First-principles data

At the GGA-PBE level, InGaS3 (C2/m, monoclinic) (biaxially strained by +1% in the (100) plane) shows a mean atomic volume of 23 Å3/atom.

According to GGA-PBEsol, In2GaAlSe6 (P-6m2, hexagonal) has a mean atomic volume of 24 Å3/atom.

According to AM05, hexagonal La2O3 (P-3m1) has a mean atomic volume of 16 Å3/atom. Experiment gives La2O3 (Ia-3) a volume of 18.62 Å³/atom (diffraction).

At the PET-MAD-S 1.6 (machine-learned potential) level, Zr2N2S (P63/mmc) (-1.5% uniaxial strain along [1-100]) shows a mean atomic volume of 15 Å3/atom. In experiments on unstrained Zr2N2S (P63/mmc), the volume is 14.47 Å³/atom (diffraction).

According to PET-OMat-S (machine-learned potential), HgTe (F-43m, cubic) has a mean atomic volume of 37 Å3/atom. Experiment gives it a volume of 34.01 Å³/atom (diffraction).

At the PET-OMat-S+D3(BJ) (machine-learned potential) level, CdHgSTe (P3m1, trigonal) (biaxially strained by +0.8% in the (0001) plane) shows a mean atomic volume of 30 Å3/atom.

At the PET-OMat-S (machine-learned potential) level, SnCN2H5Cl3 (Amm2, orthorhombic) shows a mean atomic volume of 17 Å3/atom.

At the PET-OMAD-S (machine-learned potential) level, Zr2TiPdSi4 (Pm) (+1.2% biaxial strain in the (010) plane) shows a mean atomic volume of 16 Å3/atom.

According to rev-vdW-DF2, GeSi4C4Sn (P3m1, trigonal) has a mean atomic volume of 13 Å3/atom.

At the LDA level, In2Ga2Se3Te (Cm, monoclinic) (biaxially strained by +1% in the (100) plane) shows a mean atomic volume of 27 Å3/atom.

At the GGA-PBE level, Mg2Ir5NiB2 (P4/mbm, tetragonal) shows a mean atomic volume of 13 Å3/atom.

At the MACE-MPA-0 (machine-learned potential) level, Co7AuIn4 (P2/m, monoclinic) shows a mean atomic volume of 14 Å3/atom.

According to PET-MAD-S 1.6 (machine-learned potential), Ti2SiGeO8 (Immm) (+1.5% biaxial strain in the (001) plane) has a mean atomic volume of 10 Å3/atom.

According to LDA, CrAlF5 (Immm, orthorhombic) has a mean atomic volume of 11 Å3/atom.

At the SevenNet-0 (machine-learned potential) level, Na3NbO8 (I-42m, tetragonal) shows a mean atomic volume of 13 Å3/atom.

According to LDA, Ga3AlN2P2 (Cm) has a mean atomic volume of 15 Å3/atom.